Simulation summary

* Ca4TeO3 (space group Pm-3m): PET-MAD-S 1.6 (machine-learned potential) cell volume per atom 19.5 Å3/atom
* tetragonal SiS2 (space group I-42d, No. 122), +1.6% biaxial strain in the (110) plane: DFT-r2SCAN cell volume per atom 22.7 Å3/atom [experiment: unstrained SiS2 (I-42d): volume 21.34 Å³/atom (diffraction)]